DFT results

Crystal  Space group  Case  expt.  Theory  Remark  Result
GaInPSb  P21/m  -  -  TM  doubtful: it includes the strain energy of another functional's geometry  formation energy 0.00 eV/atom
WC-type TeZr  -  -  volume 23.68 Å³/atom (diffraction)  r²SCAN  -  volume per atom 24.3 Å3/atom
HfIn6Sc4Ti  I4/mmm  ε_biax = +1.5% in the (001) plane  -  PET-OMat-S (machine-learned potential)  -  min. optical phonon freq. at Γ (imag. as negative) 62.44 cm⁻¹
Co4NiPdY6  I4/mmm  -1.2% strain applied along the [100] axis  -  PBEsol  -  calculated band gap 0.00 eV
LiScO2  I-42d  -  -  r²SCAN  -  mass density 2.820 g/cc; average nearest-neighbor distance ⟨d_NN⟩ 1.994 Å; a-axis length 4.538 Å; c-axis lattice parameter 9.596 Å; ⟨d⟩ from the Sc site to its 4 NNs 1.984 Å
Pb3HgSe2Te2  R3m  -  -  PET-MAD-S 1.6 (machine-learned potential)  without LO-TO splitting  maximum zone-center phonon frequency (no LO-TO splitting) 137 cm⁻¹
C4NbV3  Pmm2  -  -  PET-OMat-S (machine-learned potential)  -  volume per atom 12.2 Å3/atom
AsAuCa  P63mc  -  -  PBEsol  -  min. optical phonon freq. at Γ (imag. as negative) 52.46 cm⁻¹